DFT results

| Formula | Space group | Case | observed | Functional | Remark | Result |
|---|---|---|---|---|---|---|
| O3-CoLiO2 | - | -1.5% biaxial strain in the (11-20) plane, other dimensions held | - | BLYP | - | electron effective mass 1.55 m₀ |
| Al$_2$Co | P$\bar{3}$m1 | at 2 GPa | - | DFT (r2SCAN) | - | calculated band gap 0.00 eV |
| NbInS$_4$ | P$\bar{6}$m2 | - | - | DFT-PBE | doubtful: it includes the strain energy of another functional's geometry | E$_f$ -0.48 eV atom⁻¹ |
| ottemannite Sn$_2$S$_3$ | - | - | volume 23.34 Å³/atom (diffraction) | DFT (LDA) | - | average volume per atom 22.1 Å³/atom |
| FeLiPO$_4$ | I$\bar{4}$ | spins alternating (110) planes | FeLiPO4 (orthorhombic olivine, Pnma): saturation moment per atom 0.6286 μB (single crystal, in a saturating field, 5 K, pulsed-field magnetization) | DFT-PBEsol | - | net magnetic moment μ 0.00 μ_B/atom |
| RuBr$_3$ | P6$_3$/mcm | +2.4% biaxial strain in the (0001) plane | - | r2SCAN+rVV10 | - | calculated band gap 0.00 eV |
| MnSe | P6$_3$/mmc | - | - | DFT (r2SCAN) | - | frequency of the lowest Γ-point optical mode (negative values denote imaginary frequencies) 94.37 cm⁻¹ |
| In3B5Sb8 | P3m1 | - | - | PBE+D3(BJ) | - | E$_f$ 0.44 eV atom⁻¹ |